Calculated properties

NiCo3Si8 (space group Pm-3m), +2% [110] uniaxial strain / DFT-r2SCAN / calculated energy gap 0.00 eV
Ti2MnSn (space group Fm-3m) / DFT-PBE (remark: doubtful) / calculated energy gap 0.00 eV
cubic perovskite HgCsF3 (space group Pm-3m) / HSE06@PBE / calculated energy gap 2.58 eV
AlBNAs (space group P-6m2), lattice fixed to that of AlBNP / r2SCAN0 (remark: doubtful: the k-mesh, or the interpolation on it, may be too coarse) / calculated energy gap 1.71 eV
ZnCu2GeTe4 (space group I-42m), +3% [001] uniaxial strain / PW91 / calculated energy gap 0.00 eV
Zn4InGaO7 (space group P63/mmc) / HSE06@PBE / calculated energy gap 2.67 eV; vs measured: Zn4InGaO7 (amorphous): optical gap 2.85 eV (298 K, nominal target composition, film Zn content differs, Tauc plot)
BaPbSn2O6 (space group P4/mmm) / mBJ / calculated energy gap 2.84 eV
3R-MoSe2 (space group R3m), -1% biaxial strain in the (0001) plane / HSE06@PBE / calculated energy gap 1.19 eV; vs measured: MoSe2 (R3m): optical gap 1.54 eV (nanostructure, 1 layer, photoluminescence)
Na4TiP2O9 (space group Cmme), +2.25% shear strain between [010] and [100] / DFT (LDA) / calculated energy gap 2.75 eV
In3GaS4 (space group I422), at 0.5 GPa / HSE06@PBE / calculated energy gap 0.68 eV
ordered Ge1.5Si1.5N4 (space group R3), -1.2% [0001] uniaxial strain / HSE06@PBE / calculated energy gap 4.61 eV
VInCs4P4 (space group I222) / r2SCAN0 (remark: doubtful: the step to a band edge, which was taken from another method's bands, may not hold here) / calculated energy gap 2.21 eV
ZnCdPbO3 (space group P4mm), at 3 GPa / DFT (LDA) / calculated energy gap 0.00 eV
LuAgK2Cl6 (space group Fm-3m), external pressure of 1 GPa / PBE+D3 / calculated energy gap 3.47 eV
NaNO3 (space group R32) / GW (G0W0 from PBE) / calculated energy gap 7.22 eV
ordered Al0.75In1.25O3 (space group P1) / mBJ / calculated energy gap 3.41 eV